{"compound": "ZnTlAlSe3Te", "space_group": "P1", "system": "-1.5% biaxial strain in the (001) plane, other dimensions held", "method": "DFT (r2SCAN)", "calculated band gap [eV]": 0.80}
{"compound": "BaCaBiAsO6", "space_group": "R3", "method": "DFT (PBEsol)", "elastic constant C33 [GPa]": 199.9, "elastic constant C44 [GPa]": 48.51, "Poisson's ratio (Hill average)": 0.309, "longitudinal speed of sound in a polycrystal [km/s]": 5.462, "transverse speed of sound in a polycrystal [km/s]": 2.874, "elastic Debye temperature [K]": 399.6}
{"compound": "K2PtP2", "space_group": "Cmcm", "method": "PET-OMAD-S (machine-learned potential)", "bulk modulus [GPa]": 22}
{"compound": "CuAl3P2S2", "space_group": "P-4m2", "method": "DFT (PBEsol)", "remark": "doubtful", "mean electron mass [electron masses]": 0.40}
{"compound": "ZrVW2", "space_group": "P4/mmm", "method": "SevenNet-l3i5 (machine-learned potential)", "remark": "doubtful: it relaxed to a cell whose proportions differ from the given one's by over 8%", "elastic constant C44 [GPa]": 48.86, "Poisson's ratio (Hill average)": 0.404, "longitudinal speed of sound in a polycrystal [km/s]": 4.465, "transverse speed of sound in a polycrystal [km/s]": 1.793, "elastic Debye temperature [K]": 232.5}
{"compound": "LiZnAs (lithium zinc arsenide)", "space_group": "P63mc", "method": "DFT (r2SCAN)", "volume [Å³ per atom]": 16.6}
{"compound": "YScN2", "space_group": "Pmmn", "system": "+0.75% biaxial strain in the (001) plane", "method": "PET-OMat-S+D3(BJ) (machine-learned potential)", "remark": "without LO-TO splitting", "top optical phonon [cm⁻¹]": 576}
{"compound": "CaTl2I4", "space_group": "C2/m", "method": "DFT (LDA)", "hole mass (harmonic mean over directions) [m_e]": 0.484}
{"compound": "Li7TaO6", "space_group": "R3", "system": "-2.25% biaxial strain in the (11-20) plane", "method": "r2SCAN+SOC", "energy relative to the unstrained cell [meV/atom]": 5.814, "mean in-plane stress, positive in tension [GPa]": -4.545}
{"compound": "Mg2SiGeP3Bi", "space_group": "P1", "method": "DFT (r2SCAN)", "volume [Å³ per atom]": 23.9}
{"compound": "Cs2ThAu2Te4", "space_group": "C2/m", "method": "DFT (r2SCAN)", "remark": "doubtful", "static permittivity": 11.0}
{"compound": "MgInAlSe4", "space_group": "I-4", "method": "r2SCAN+D4", "volume [Å³ per atom]": 27.0}
{"compound": "NaCdPS4", "space_group": "I-4", "method": "DFT (PBEsol)", "elastic Debye temperature [K]": 129.0}
{"compound": "NaLi3B2F10", "space_group": "C2/m", "method": "mBJ", "calculated band gap [eV]": 12.28}
{"compound": "LaAg3Si2", "space_group": "Cmmm", "system": "on the lattice of LaAg3Al2", "method": "hybrid DFT (HSE06)", "calculated band gap [eV]": 0.00}
{"compound": "Nb2PtAu", "space_group": "P4/mmm", "method": "DFT (PBEsol)", "shear modulus (Hill average) [GPa]": 96.53, "Young's modulus (Hill average) [GPa]": 253.8, "elastic constant C11 [GPa]": 285.4, "elastic constant C12 [GPa]": 195.4, "elastic constant C13 [GPa]": 187.4, "elastic constant C33 [GPa]": 348.8}
{"compound": "Ca10MgCd", "space_group": "I4/mmm", "method": "DFT (r2SCAN)", "density of states within about 0.4 eV of the Fermi level [states/eV per atom]": 0.944, "highest zone-centre vibration of the computed cell [cm⁻¹]": 206.3, "energy of mixing from Ca5Mg and Ca5Cd in the P4/mmm structure [meV/atom]": 2.949}
{"compound": "BaCaZnAs2", "space_group": "Cmc21", "method": "AK13", "hole mass (harmonic mean over directions) [m_e]": 0.426}
{"compound": "W3Ge5As", "space_group": "C2", "method": "PET-MAD-S 1.6 (machine-learned potential)", "bulk modulus [GPa]": 178}
{"compound": "In4P3Sb", "space_group": "Amm2", "system": "-0.75% biaxial strain in the (100) plane", "method": "hybrid DFT (HSE06)", "calculated smallest direct gap [eV]": 0.229}
{"compound": "Sr2Zn4AlGaGe2", "space_group": "Amm2", "method": "DFT (r2SCAN)", "lowest optical phonon at the zone centre (negative if imaginary) [cm⁻¹]": 67.04}
{"compound": "Y4Ti4Si3Ge", "space_group": "I4mm", "method": "DFT (PBEsol)", "bulk modulus [GPa]": 96}
{"compound": "ZrNiCuSi2", "space_group": "I-4m2", "system": "+2.4% uniaxial strain along [100], other dimensions held", "method": "HISS", "calculated band gap [eV]": 0.00}
{"compound": "SrMgZn2H7F", "space_group": "Amm2", "method": "PET-MAD-S 1.6+D3(BJ) (machine-learned potential)", "highest zone-centre vibration of the computed cell [cm⁻¹]": 1687}
{"compound": "Sc2AlIn", "space_group": "Fm-3m", "method": "hybrid DFT (HSE06)", "energy of formation [eV per atom]": -0.46}
{"compound": "Al3PSb2", "space_group": "P3m1", "system": "on the lattice of Ga3PSb2", "method": "DFT (PBEsol)", "remark": "without LO-TO splitting", "top optical phonon [cm⁻¹]": 422}
{"compound": "CsRhS2", "space_group": "Immm", "method": "DFT (r2SCAN)", "calculated band gap [eV]": 0.00}
{"compound": "SiC (carborundum)", "space_group": "P3m1", "system": "+1.5% uniaxial strain along [11-20]", "method": "DFT (PBEsol)", "volume [Å³ per atom]": 10.4, "experiment": "unstrained SiC (R3m): volume 10.36 Å³/atom (diffraction)"}
{"compound": "PtAlO2", "space_group": "R-3m", "method": "hybrid DFT (HSE06)", "energy of formation [eV per atom]": -2.11}
{"compound": "BeCd2Se3", "space_group": "P3m1", "method": "DFT (PBEsol)", "elastic Debye temperature [K]": 215.6}
{"compound": "cotunnite strontium difluoride", "method": "DFT (r2SCAN)", "volume [Å³ per atom]": 14.7, "experiment": "SrF2 (Fm-3m): volume 15.54 Å³/atom (diffraction)"}
{"compound": "PbZn3TeSe3", "space_group": "Pm", "method": "HISS", "transverse speed of sound in a polycrystal [km/s]": 1.549, "elastic Debye temperature [K]": 173.2}